First-principles data

Within PBEsol, YSc2Ga2N5 (R-3m) (fixed YSc2In2N5 cell) is found to have a computed E_gap of 1.01 eV.
Within revPBE+D3(BJ), InGaSTe (Pmn21) (under uniaxial strain of -1.5% in the [100] direction) is found to have a hole eff. mass (directional harmonic avg.) of 0.379 m₀.
AuCuSnBi (P3m1) was studied in PBE, where its electronic density of states near the Fermi level (within about 0.2 eV) equals 0.453 states/eV per atom, its mean magnitude of the group velocity on the Fermi surface equals 7.916 10⁵ m/s, its G_VRH equals 22.45 GPa, its isotropic Young's modulus in the Voigt–Reuss–Hill (VRH) scheme equals 61.10 GPa, its C11 equals 96.57 GPa and its C12 equals 64.57 GPa.
hexagonal-diamond Ge (P63/mmc) (-2.4% biaxial strain in the (10-10) plane) was studied in LDA, where its atomic volume equals 22.0 A^3/atom. When unstrained Ge (Fd-3m) is measured, the volume is 22.64 Å³/atom (298 K, diffraction).